{"formula": "S8 Sn1 Ti2 Zr1", "sg": "No. 10", "case": "+0.75% biaxial strain in the (001) plane", "xc": "rVV10", "density of states N(E) averaged over approximately EF ± 0.4 eV [states/eV per atom]": 0.172, "strain-induced change in total energy [meV/atom]": 1.095, "mean biaxial stress (tension positive) [GPa]": 1.030}
{"formula": "Rb2CaThSe4", "sg": "P2/m", "xc": "r2SCAN+D3(BJ)+SOC", "V/N [Å3/atom]": 31.9}
{"formula": "N1 O1 Sb1", "sg": "No. 145", "xc": "DFT-PBEsol", "V/N [Å3/atom]": 16.6}
{"formula": "Al2 As2 Cs2 S1", "sg": "No. 12", "xc": "B3LYP", "calculated energy band gap [eV]": 2.64}
{"formula": "magnesium metagermanate", "sg": "No. 12", "xc": "DFT-r2SCAN", "V/N [Å3/atom]": 10.8, "observed": "MgGeO3 (C2/c): volume = 10.88 Å³/atom (293 K, diffraction)"}
{"formula": "Hf1 N1 Ta1", "sg": "No. 65", "case": "on the lattice of HfZrN", "xc": "DFT-HSE06", "calculated energy band gap [eV]": 0.00}
{"formula": "InBN2", "sg": "P-4m2", "case": "-0.75% biaxial strain in the (110) plane", "xc": "DFT-r2SCAN", "ε⊥ (normal to the (110) plane) [%]": 0.750}
{"formula": "Mn1 Nb2 Zr1", "sg": "No. 71", "xc": "TM", "calculated energy band gap [eV]": 0.00}